First-principles data

Calculations on Mn3NiN (Pm-3m) with GGA-PBEsol yield a ⟨d_NN⟩ of 2.020 Å, a length of lattice vector a of 3.732 Å and a ⟨d⟩ from the Ni site to its 12 NNs of 2.639 Å. When it is measured, a = 3.881 Å (295 K, neutron powder diffraction).
Calculations on tetragonal Cu₂LaSi₂ (I4/mmm) with LDA yield a D(E) averaged from about 0.2 eV below to about 0.2 eV above E_F of 0.280 states/eV per atom.
Calculations on trigonal Mo₂Se₃Te (P3m1) (under biaxial strain of -2% in the (0001) plane) with PBE0 yield a theoretical VBM–CBM gap of 1.81 eV. Experiment gives Mo2Se3Te (alloy, P63/mmc) an optical gap of 1.42 eV (1 layer, photoluminescence peak).
Calculations on Ba2CaTa3O9 (P4/mmm) (on the lattice of Sr2CaTa3O9) with PW91 (remark: doubtful) yield a D(E) averaged from about 0.4 eV below to about 0.4 eV above E_F of 0.218 states/eV per atom.
Calculations on cubic BaTiO3 (Pm-3m) (-3% biaxial strain in the (110) plane) with SevenNet-0 (machine-learned potential) yield a V/N of 12.6 Å³/atom. In experiments on unstrained BaTiO3 (Pm-3m), the volume is 12.86 Å³/atom (diffraction).
Calculations on monoclinic Ga₂AlInAsBi₃ (Cm) (+2% uniaxial strain parallel to [010]) with GGA-PBEsol yield a d_max from Al to its first coordination shell of 2.831 Å and an avg. transverse strain ε_T of -0.622 %.
Calculations on W6RhPt (P4/mmm) (-1% biaxial strain in the (001) plane) with LAK yield a D(E) averaged from about 0.2 eV below to about 0.2 eV above E_F of 0.767 states/eV per atom.
With SevenNet-0 (machine-learned potential), we obtain for NaCl-type GaN an aggregate compressional wave velocity V_P of 7.266 km/s, a S-wave velocity of the polycrystalline material of 3.720 km/s and a Debye temperature from elastic wave velocities of 580.1 K. When GaN (P63mc) is measured, the longitudinal speed of sound is 7.799 km/s (single crystal, average of measured single-crystal elastic constants) and the transverse speed of sound is 4.444 km/s (single crystal, average of measured single-crystal elastic constants). When GaN (wurtzite, P63mc) is measured, the Debye temperature is 600 K.
With PBE+U, we obtain for monoclinic MnPtAgF₆ (Cc) a maximum local spin moment of 4.620 μB.
With LDA, we obtain for orthorhombic Al₂In₃As₅ (Imm2) a theoretical minimum direct band gap of 0.319 eV.
Calculations on wurtzite GaP (P6₃mc) with WC yield a V/N of 20.6 Å³/atom. In the lab, GaP (F-43m) shows a volume of 20.24 Å³/atom (diffraction).
With MACE-MPA-0 (machine-learned potential), we obtain for C40 NbSi₂ (P6₄22) (under biaxial strain of -1.2% in the (0001) plane) an E(ε) − E(0) of 5.246 meV atom⁻¹ and an average in-plane stress (tensile positive) of -4.847 GPa.
Calculations on hexagonal TiWP₂Cl₂ (P6̄m2) (at the lattice parameters of WCrP₂Cl₂) with rev-vdW-DF2 yield a D(E) averaged from about 0.2 eV below to about 0.2 eV above E_F of 0.730 states/eV per atom.
With HSE06@PBE, we obtain for Ca2CdSnF8 (P4mm) a theoretical VBM–CBM gap of 3.35 eV.
With LDA, we obtain for orthorhombic Zr₃HfS₈ (C222) a lowest zone-center optical phonon frequency (negative if imaginary) of 30.47 1/cm.
Calculations on tetragonal Al₂Ru (I4/mmm) (under an applied pressure of 15 GPa) with TPSS yield a V/N of 12.9 Å³/atom.